* rutile manganese(II) fluoride: DFT (PBE) cell length a 4.943 angstrom, c 3.322 angstrom [measured: a = 4.88 Å (rutile, X-ray diffraction)]
* σ-Ta2Al [P42/mnm]: PBE0 formation energy -0.36 eV atom⁻¹ [measured: formation enthalpy -34.2 kJ/mol (298 K, Knudsen effusion mass spectrometry)]
* zincblende gallium nitride [No. 216]: LAK zone-center transverse-optic mode frequency ω_TO 541 1/cm [measured: zone-centre TO phonon 555 cm⁻¹ (zincblende, 298 K, Raman)]
* LuCo3B2 [No. 191]: LAK sound velocity, longitudinal 6.19 km s⁻¹, transverse sound velocity 3.78 km s⁻¹, θ_Debye 559 K [measured: Debye temperature 476 K (calorimetric, specific heat)]
* KInS2 [No. 15], r2SCAN+rVV10 optimized structure: r2SCAN0 calculated lowest direct bandgap 4.22 eV
* Sn2P2S6 [Pc]: revPBE (remark: it relaxed far from the starting structure) cell length a 6.814 angstrom, unit cell dimension b 9.725 angstrom, c 14.243 angstrom, lattice angle β 124.70 ° [measured: a = 6.529, b = 7.485, c = 11.317 Å (on the paper's own axes)]
* haydeeite (Cu3Mg(OH)6Cl2): PBE+D3 average volume per atom 10.7 Å³/atom [measured: volume 10.88 Å³/atom (293 K, diffraction)]
* aluminum oxyhydroxide [No. 31]: DFT (PBE) formation energy -2.24 eV atom⁻¹ [measured: AlO(OH) (boehmite, Cmcm): formation enthalpy -990.4 kJ/mol (298.15 K)]
* monoclinic thallium gallium diselenide: DFT (PBEsol) calculated E_gap 1.12 eV [measured: band gap 1.95 eV (monoclinic, indirect)]
* Na2MnGe2Se6 [No. 140]: HSE06+D3 (remark: D3 may have made this false) calculated lowest direct bandgap 2.41 eV
* B2 thallium bromide: r2SCAN+rVV10 highest Γ-point phonon frequency including LO-TO splitting 114 1/cm, LO phonon frequency at Γ 114 1/cm [measured: zone-centre LO phonon 101 cm⁻¹ (infrared reflectivity oscillator fit)]
* Na2Ti3O7 [P21/m]: HSEsol calculated lowest direct bandgap 4.93 eV [measured: optical gap 3.7 eV (pristine, undoped, UV-vis diffuse reflectance)]
* NaSb [No. 14]: hybrid DFT (HSE06) formation energy -0.40 eV atom⁻¹ [measured: formation enthalpy -62.75 kJ/mol (298.15 K, National Bureau of Standards selected value)]
* ScSI [No. 59]: HSEsol calculated E_gap 2.64 eV
* La2ZrS5 [No. 62]: LAK formation energy -2.26 eV atom⁻¹
* orthorhombic lanthanum scandate: PBE0 calculated lowest direct bandgap 6.63 eV [measured: band gap 6.0 eV (onset of optical conductivity)]